Measurements on Zr (hcp, P63/mmc) find an electron–phonon coupling constant of 0.41 (by McMillan's formula, Coulomb pseudopotential taken as 0.13).
Task: estimate the GGA-PBEsol result for α-Zr (P63/mmc) (+1.5% shear strain between [11-20] and [0001]).
Answer: electron-phonon coupling constant λ 0.719 and electrons' mean free path at 300 K 3.031 nm

Task: estimate the SevenNet-0 (machine-learned potential) result for La2RuLi3 (R-3m).
Answer: volume 21.4 Å³/atom

Task: estimate the r²SCAN result for Ga2B6N5P3 (P3m1).
Answer: volume 9.5 Å³/atom

In the lab, unstrained P3N5 (Imm2) shows a volume of 9.25 Å³/atom (diffraction).
Q: What does SCAN+rVV10 give for γ-P3N5 (Imm2) (under uniaxial strain of -2% in the [100] direction)?
A: The volume is 9.0 Å³/atom.

Q: What does PET-OMat-S (machine-learned potential) give for NbTaW2Si2 (Fmm2)?
A: The lowest optical phonon at the zone centre (negative if imaginary) is 104.4 cm⁻¹.

Q: What does WC give for MnRuSn4 (I422)?
A: The density of states within about 0.4 eV of the Fermi level is 0.556 states/eV per atom, the spin polarisation near the Fermi level is -23.25 % and the largest spin moment on one atom is 2.878 μB.

Q: What does HSE give for Zn2SnSiN4 (I-4) (+1% biaxial strain in the (001) plane)?
A: The theoretical smallest direct gap is 2.853 eV.

Task: estimate the r²SCAN result for Cu2HgSnTe4 (I-42m).
Answer: volume 30.3 Å³/atom

Task: estimate the PBEsol on HSE06 bands+SOC result for BeS (P42/mnm).
Answer: electron mobility at 300 K (mean over directions) 400.2 cm²/(V s), electron mobility at 300 K (in the basal plane) 422.4 cm²/(V s), electron mobility at 300 K (along c) 355.6 cm²/(V s), electron mobility at 300 K (along the stress) 355.6 cm²/(V s), electron mobility at 300 K (across the stress, on average) 422.4 cm²/(V s) and hole mobility at 300 K (mean over directions) 109.9 cm²/(V s)

Q: What does GW (G0W0 from r²SCAN) give for TiS2 (C2/m)?
A: The theoretical smallest direct gap is 0.967 eV.

Q: What does GGA-PBEsol give for NbCuAl (P4/nmm)?
A: The elastic constant C33 is 239.8 GPa, the elastic constant C44 is 48.90 GPa, the Drude plasma energy (mean over directions) is 4.540 eV, the Drude plasma energy (in the basal plane) is 5.101 eV, the Drude plasma energy (along c) is 3.127 eV and the resistivity times mean free path, ρλ (mean over directions) is 11.35 10⁻¹⁶ Ω m².

Task: estimate the SevenNet-l3i5 (machine-learned potential) result for TiCu2 (Cmcm).
Answer: volume 13.3 Å³/atom

Q: What does mBJ give for Al2AsP (R3m)?
A: The mean electron mass is 0.36 m_e.

Q: What does r²SCAN-L give for Y2AlSi2 (C2/m)?
A: The density of states within about 0.4 eV of the Fermi level is 0.460 states/eV per atom.

Q: What does PET-MAD-S 1.6 (machine-learned potential) give for CdHg3Se4 (R3m) (P = 0.5 GPa)?
A: The volume is 29.3 Å³/atom.

Q: What does DFT-LDA give for Zr2MoAu (Fm-3m) (remark: without LO-TO splitting)?
A: The top optical phonon is 196 cm-1.

Measurements on TiNi (phase not stated) find a formation enthalpy of -16.05 kcal/mol (298 K).
Task: estimate the PET-OMat-S (machine-learned potential) result for TiNi (P4/nmm).
Answer: energy of formation -0.33 eV/atom

Q: What does PET-OMat-S (machine-learned potential) give for BaSc3Al8 (P3m1)?
A: The volume is 20.2 Å³/atom.

Task: estimate the LAK result for AuSn (Pm-3m).
Answer: density of states within about 0.2 eV of the Fermi level 0.412 states/eV per atom and mean Fermi velocity 13.05 10⁵ m/s

Measurements on Y2O3 (Ia-3) at ambient pressure find an electronic permittivity of 3.7 (from n squared) and a refractive index of 1.915 (at 589 nm, 6-coordinate polymorph).
Task: estimate the r²SCAN result for Y2O3 (Pbcn) (at 10 GPa).
Answer: lowest optical phonon at the zone centre (negative if imaginary) 94.43 cm⁻¹, mean electronic relative permittivity 4.024 and long-wavelength refractive index (mean over directions) 2.006

Q: What does B3LYP give for ZnAu2SiS4 (Pmn21)?
A: The theoretical smallest direct gap is 2.938 eV.

Q: What does EV93 give for Al2Ge2O7 (C2/m)?
A: The mean electron mass is 0.37 m_e.

Q: What does r²SCAN give for Sc4GaAl3N8 (R3m)?
A: The theoretical band gap is 0.60 eV.

Q: What does GGA-PBEsol give for KNaSrSn (F-43m)?
A: The lowest optical phonon at the zone centre (negative if imaginary) is 86.54 cm⁻¹, the mean lattice thermal conductivity at 300 K is 0.956 W/(m K) and the mean lattice thermal conductivity at 300 K with a single isotope of each element is 0.959 W/(m K).

Q: What does vdW-DF-C09 give for BaIrGe3 (I4mm)?
A: The energy of formation is -0.60 eV/atom.

Q: What does LC-ωPBE give for KLaTi2O6 (Imm2)?
A: The theoretical band gap is 8.95 eV.

Q: What does PBEsol+D3 give for MgGa2Se4 (P-42m)?
A: The volume is 24.4 Å³/atom.

Task: estimate the SevenNet-0+D3(BJ) (machine-learned potential) result for ZrN2O6F2 (P-3m1).
Answer: lowest optical phonon at the zone centre (negative if imaginary) -95.05 cm⁻¹

Task: estimate the r²SCAN result for GaNbO4 (C2/m) (+1.5% biaxial strain in the (001) plane, other dimensions held).
Answer: mean distance to the nearest neighbour 1.898 Å, shortest distance from O to its first shell of neighbours 1.800 Å and longest distance from O to its first shell of neighbours 2.202 Å

Q: What does HSE12 give for Rb4Li2BiSb (Amm2) (-3% uniaxial strain along [001])?
A: The lowest optical phonon at the zone centre (negative if imaginary) is 40.68 cm⁻¹.

Q: What does GFN1-xTB (tight binding) give for Al3P2As (Imm2) (biaxial ε_∥ = +1.5%, (100) plane)?
A: The energy relative to the unstrained cell is 4.080 meV/atom and the mean in-plane stress, positive in tension is 1.995 GPa.

Q: What does GGA-PBEsol give for SrTiPd2Al (I-4m2) (remark: without LO-TO splitting)?
A: The top optical phonon is 293 cm-1.